First-principles data

When CsLi4Cl5 (Amm2) is calculated with PBE, the mean atomic volume is 24.2 Å³ per atom.

We ran PBE on KHgAs (No. 194) and found that its net magnetic moment μ is 0.00 Bohr magnetons per atom.

When Ga2TeSe4 (No. 87) is calculated with r2SCAN, the density ρ is 5.13 g/cm³, the energy relative to competing phases is -6 meV per atom and the cohesion energy is 3.09 eV per atom.

When LuPd3 (Pm-3m) is calculated with r2SCAN, the ΔH_f is -0.92 eV per atom.

We ran r2SCAN on BaMnGa (P4/nmm) and found that its density ρ is 5.11 g/cm³, its energy relative to competing phases is 39 meV per atom, its cohesion energy is 2.99 eV per atom and its density of states at the Fermi energy is 0.38 per eV per atom.

When chromium arsenate (No. 63) (double counting: following, kelvin: 600) is calculated with PBEsol+DMFT at 600 K, paramagnetic, the paramagnetic DFT+DMFT gap is 2.6 eV, the maximum persistent local moment μ_loc (one Cartesian component, paramagnetic DMFT) is 2.9 μ_B and the maximum DMFT instantaneous local moment √⟨m_z²⟩ is 3.07 μ_B.

We ran r²SCAN+U on nickel titanate (No. 5) and found that its ΔH_f is -2.36 eV per atom. Measurements on NiTiO3 (R-3) find a formation enthalpy of -1202 kJ/mol, or -2.492 eV/atom (298 K, Kubaschewski's thermochemical tables).

We ran PBEsol+DMFT at 600 K with a fixed double counting, paramagnetic on half-Heusler MnNiSb (F-43m) (double counting: fixed, kelvin: 600) and found that its paramagnetic DMFT band gap is 0.0 eV, its maximum persistent local moment μ_loc (one Cartesian component, paramagnetic DMFT) is 3.7 μ_B and its maximum DMFT instantaneous local moment √⟨m_z²⟩ is 3.85 μ_B. Measurements on MnNiSb (C1_b half-Heusler, F-43m) find a band gap of 0 eV (metallic, no gap).

We ran r2SCAN on Fe3Rh (No. 123) and found that its mean atomic volume is 12.6 Å³ per atom.

When KAg2SbS4 (No. 121) is calculated with HSE06, the computed minimum vertical gap between the valence and conduction bands is 2.08 eV.

When Na5LiSb2 (P4/nmm) is calculated with r²SCAN+rVV10, the ΔH_f is -0.57 eV per atom.

We ran r2SCAN on Fe3Sc2Ga3Se12 (No. 173) and found that its mean atomic volume is 25.1 Å³ per atom.